DFT results

* barium magnesium tantalum antimonide (Ba3Mg2Ta3Sb10) (Amm2, orthorhombic): DFT (PBE) theoretical bandgap energy 0.00 eV
* monoclinic zinc tungstate, ε_biax = -2% in the (100) plane: mBJ theoretical bandgap energy 3.88 eV
* O2 Se1 Sn1 Ti1 (Pmm2, orthorhombic): hybrid DFT (HSE06) theoretical bandgap energy 0.00 eV
* indium aluminum nitride (In2AlN3) (Cmc2_1, orthorhombic), external pressure of 20 GPa: PBEsol+D3(BJ) theoretical bandgap energy 1.07 eV
* cubic perovskite strontium hafnate: HSE06@PBE theoretical bandgap energy 5.58 eV [measured: band gap 6.1 eV (cubic perovskite)]
* tantalum tungsten molybdenum phosphide (TaWMo3P5) (P3m1, trigonal): optB88-vdW theoretical bandgap energy 0.00 eV
* antiperovskite Ca3PbO, external pressure of 1 GPa: DFT (PBEsol) theoretical bandgap energy 0.00 eV
* magnesium tin oxide (MgSnO2), two-dimensional structure: PBE+D3(BJ) theoretical bandgap energy 2.48 eV
* Cl2 I1 Na1 O2 (Cmcm, orthorhombic): HSE06@PBE theoretical bandgap energy 4.10 eV
* ordered SnS1.4Se0.6 (P3m1, trigonal), P3m1 ordering, 10% unlike pairs: PBE+D3(BJ) theoretical bandgap energy 0.56 eV [measured: SnS1.4Se0.6 (alloy, P-3m1): band gap 1.8 eV (indirect absorption edge at 5-300 K)]
* Sn2ZrTiO6 (Pmm2): hybrid DFT (HSE06) theoretical bandgap energy 2.61 eV
* ordered Ge0.4Si0.6 (Cm, monoclinic): hybrid DFT (HSE06) theoretical bandgap energy 1.12 eV
* MoSTe, sheet, -1.5% biaxial strain in its plane: HSE06@PBE theoretical bandgap energy 1.82 eV
* Ba2ZrPbO6 (P4/mmm): HSE06@PBE theoretical bandgap energy 1.29 eV
* Ge4 N8 Si1 Sn1 (C2/m, monoclinic), ε_biax = +2.4% in the (010) plane: DFT (PBE) theoretical bandgap energy 0.66 eV
* Al1 Br2 Cl2 Cu1 (Cm, monoclinic): PBEsol0 theoretical bandgap energy 3.86 eV [measured: Al1 Br2 Cl2 Cu1 (alloy, P-42c): optical gap 4.39 eV (diffuse reflectance onset)]
* In3TeSeS (Cm), +2% biaxial strain in the (100) plane, other dimensions held: hybrid DFT (HSE06) (remark: doubtful: the step to a band edge, which was taken from another method's bands, may not hold here) theoretical bandgap energy 0.93 eV
* indium gallium aluminum antimonide (In3Ga3AlSb7) (R3m, rhombohedral): LAK theoretical bandgap energy 0.00 eV
* bismuth scandate (BiScO3) (R3c, rhombohedral), external pressure of 5 GPa: HSEsol theoretical bandgap energy 4.13 eV
* intermetallic Nb2Mo5 (Fmmm, orthorhombic), ε = +2% along [100], all other strain components zero: DFT (PBEsol) theoretical bandgap energy 0.00 eV
* Hf2Si3C4Ge (R3m): DFT (LDA) theoretical bandgap energy 0.00 eV
* GeSi2O6 (C222), +1.6% uniaxial strain along [100]: GLLB-SC theoretical bandgap energy 7.77 eV
* intermetallic Ni5AuZn6 (Pmmm, orthorhombic): DFT (PBEsol) theoretical bandgap energy 0.00 eV
* zinc-blende gallium(III) phosphide: HSE06@PBE theoretical bandgap energy 2.22 eV [measured: band gap 2.24 eV (p-type)]